Calculated properties

Crystal & Symmetry & System & Functional & Remark & Result & lab value \\
\hline
orthorhombic Cr-Fe compound CrFe$_2$ & #69 & - & PBEsol & - & unit-cell edge length a 2.859 Å; unit cell dimension b 3.869 Å; cell length c 11.78 Å; density 8.347 g cm⁻³; nearest-neighbor distance averaged over all atoms 2.405 Å; minimum first-shell distance around Cr 2.405 Å & - \\
rhombohedral AsGaSe$_2$Te & #160 & - & PBE+D3(BJ) & - & unit-cell edge length a 3.857 Å; cell length c 27.42 Å; density 6.066 g cm⁻³; nearest-neighbor distance averaged over all atoms 2.684 Å & - \\
orthorhombic tungsten molybdenum silicide (WMo$_2$Si$_6$) & #21 & - & PBEsol & - & unit-cell edge length a 4.579 Å; unit cell dimension b 7.925 Å; cell length c 6.581 Å; density 7.568 g cm⁻³; nearest-neighbor distance averaged over all atoms 2.553 Å; minimum first-shell distance around Si 2.543 Å & - \\
orthorhombic Ni-Au-Cu-Sn compound Ni$_6$AuCu$_2$Sn$_3$ & #71 & ε$_{biax}$ = +2% in the (100) plane & PBEsol & - & unit-cell edge length a 3.937 Å; unit cell dimension b 6.706 Å; cell length c 12.33 Å; density 10.54 g cm⁻³; nearest-neighbor distance averaged over all atoms 2.559 Å; minimum first-shell distance around Cu 2.556 Å & - \\
orthorhombic zinc selenite & #61 & - & PBEsol & - & unit-cell edge length a 6.195 Å; unit cell dimension b 11.97 Å; cell length c 7.251 Å; density 4.751 g cm⁻³; nearest-neighbor distance averaged over all atoms 1.778 Å; minimum first-shell distance around Se 1.713 Å & a = 6.225, b = 11.976, c = 7.188 Å (diffraction, on the paper's own axes); ZnSeO3 (orthorhombic): density 4.75 g/cm³ (calculated from X-ray cell) \\
cubic boron monoarsenide & #216 & - & PBE & - & unit-cell edge length a 4.817 Å; density 5.096 g cm⁻³; nearest-neighbor distance averaged over all atoms 2.086 Å; minimum first-shell distance around B 2.086 Å; maximum distance from B to its first-shell neighbors 2.086 Å & a = 4.78 Å (powder X-ray diffraction), density 5.22 g/cm³ (zincblende, 300 K) \\
GeSe & - & sheet, +1.5% uniaxial strain along a shortest lattice vector & PBEsol & - & unit-cell edge length a 4.003 Å; unit cell dimension b 4.025 Å; nearest-neighbor distance averaged over all atoms 2.496 Å; out-of-plane distance between the outermost atoms 2.639 Å; minimum first-shell distance around Se 2.496 Å; maximum distance from Se to its first-shell neighbors 2.684 Å & - \\
monoclinic ordered W$_{0.25}$Mo$_{0.75}$O$_3$ & #6 & ε$_{biax}$ = +3% in the (001) plane & rev-vdW-DF2 & - & unit-cell edge length a 3.985 Å; unit cell dimension b 3.833 Å; cell length c 13.57 Å; density 5.315 g cm⁻³; nearest-neighbor distance averaged over all atoms 1.786 Å; minimum first-shell distance around Mo 1.682 Å & - \\
CrFeCuIn & P4mm & at 8 GPa & PBEsol & not the ground state & unit-cell edge length a 3.073 Å; cell length c 5.616 Å; density 8.964 g cm⁻³; nearest-neighbor distance averaged over all atoms 2.495 Å; minimum first-shell distance around Cu 2.482 Å; maximum distance from Cu to its first-shell neighbors 3.073 Å & - \\
MoSi2-type Au$_2$Al & - & - & PBEsol & - & unit-cell edge length a 3.330 Å; cell length c 8.724 Å; density 14.45 g cm⁻³; nearest-neighbor distance averaged over all atoms 2.724 Å; minimum first-shell distance around Al 2.724 Å; maximum distance from Al to its first-shell neighbors 3.330 Å & - \\
B3 silver monochloride & - & - & PBE & - & unit-cell edge length a 6.052 Å; density 4.295 g cm⁻³; nearest-neighbor distance averaged over all atoms 2.621 Å; minimum first-shell distance around Ag 2.621 Å; maximum distance from Ag to its first-shell neighbors 2.621 Å & AgCl (cerargyrite, Fm-3m): density 5.56 g/cm³ (given as specific gravity) \\
trigonal Co-Pd compound Co$_5$Pd & #164 & - & PBEsol & - & unit-cell edge length a 2.529 Å; cell length c 24.31 Å; density 9.895 g cm⁻³; nearest-neighbor distance averaged over all atoms 2.440 Å; minimum first-shell distance around Pd 2.529 Å; maximum distance from Pd to its first-shell neighbors 2.848 Å & - \\
Ti2V4TaNbSi8 & Amm2 & -1.6% uniaxial strain along [100] & PBEsol & - & unit-cell edge length a 7.836 Å; unit cell dimension b 6.211 Å; cell length c 9.198 Å; density 5.920 g cm⁻³; nearest-neighbor distance averaged over all atoms 2.552 Å; minimum first-shell distance around Ta 2.609 Å & - \\
orthorhombic tantalum molybdenum sulfide (TaMo$_3$S$_8$) & #44 & ε$_{biax}$ = -0.75% in the (010) plane & r2SCAN+D3(BJ) & - & unit-cell edge length a 3.190 Å; unit cell dimension b 24.45 Å; cell length c 5.528 Å; density 5.587 g cm⁻³; nearest-neighbor distance averaged over all atoms 2.406 Å; minimum first-shell distance around Ta 2.426 Å & - \\
orthorhombic vanadium niobium molybdenum oxide (V$_2$NbMoO$_8$) & #65 & -0.8% axial strain in the [001] direction & PBEsol & - & unit-cell edge length a 6.597 Å; unit cell dimension b 6.726 Å; cell length c 5.659 Å; density 5.538 g cm⁻³; nearest-neighbor distance averaged over all atoms 1.939 Å; minimum first-shell distance around V 1.926 Å & - \\
CoAuCu2Zn4 & Pmmm & - & PBEsol & - & unit-cell edge length a 3.508 Å; unit cell dimension b 5.379 Å; cell length c 5.453 Å; density 10.40 g cm⁻³; nearest-neighbor distance averaged over all atoms 2.571 Å & - \\
rhombohedral lanthanum iron oxide & #167 & ferromagnetic configuration & PBEsol & - & unit-cell edge length a 5.442 Å; cell length c 13.09 Å; density 7.204 g cm⁻³; nearest-neighbor distance averaged over all atoms 2.035 Å & LaFeO3 (orthorhombic, Pnma): density 6.63 g/cm³ \\
monoclinic RbGdSiS$_4$ & #4 & - & PBE+U & - & unit-cell edge length a 6.492 Å; unit cell dimension b 6.722 Å; cell length c 9.080 Å; angle between the a and c axes of the conventional cell 107.7 ° & - \\
orthorhombic Ga$_2$AlB$_2$N$_5$ & #44 & ε$_{biax}$ = -1.2% in the (001) plane & rVV10 & - & unit-cell edge length a 2.895 Å; unit cell dimension b 14.44 Å; cell length c 4.290 Å; density 4.778 g cm⁻³; nearest-neighbor distance averaged over all atoms 1.699 Å; minimum first-shell distance around Ga 1.922 Å & - \\
rhombohedral barium fluorogermanate & #166 & ε$_{biax}$ = +0.8% in the (0001) plane & PBE & - & unit-cell edge length a 7.557 Å; cell length c 7.188 Å; density 4.539 g cm⁻³; nearest-neighbor distance averaged over all atoms 1.969 Å; minimum first-shell distance around F 1.837 Å; maximum distance from F to its first-shell neighbors 1.837 Å & unstrained BaGeF6 (BaSiF6 type, R-3m): a = 7.3, c = 7.11 Å; unstrained BaGeF6 (R-3m): density 4.56 g/cm³ \\
C & - & sheet & PBEsol & - & unit-cell edge length a 2.458 Å; nearest-neighbor distance averaged over all atoms 1.419 Å; out-of-plane distance between the outermost atoms 0.000 Å & - \\
rhombohedral ordered AlP$_{0.5}$As$_{0.5}$ & #160 & ε$_{biax}$ = +0.75% in the (0001) plane & PBE & - & unit-cell edge length a 4.001 Å; cell length c 19.39 Å; density 2.962 g cm⁻³; nearest-neighbor distance averaged over all atoms 2.416 Å; minimum first-shell distance around As 2.463 Å; maximum distance from As to its first-shell neighbors 2.479 Å & - \\
monoclinic ordered NiSi$_{0.25}$Ge$_{0.75}$ & #6 & under 6 GPa pressure & PBEsol & - & unit-cell edge length a 5.193 Å; unit cell dimension b 3.409 Å; cell length c 5.582 Å; density 8.077 g cm⁻³; nearest-neighbor distance averaged over all atoms 2.290 Å & - \\
monoclinic tantalum niobium nitride (Ta$_5$NbN$_6$) & #8 & - & PBEsol & - & unit-cell edge length a 10.36 Å; unit cell dimension b 5.793 Å; cell length c 5.182 Å; density 13.34 g cm⁻³; nearest-neighbor distance averaged over all atoms 2.074 Å; angle between the a and c axes of the conventional cell 120.0 ° & - \\